C3H8CoN2O6 (P212121): calculated and measured properties

Volume: calculated: r2SCAN+U+rVV10 9.9 Å³/atom | measured: 10.09 Å³/atom (290 K, diffraction); 10.05 Å³/atom (200 K, diffraction); 10.03 Å³/atom (110 K, diffraction)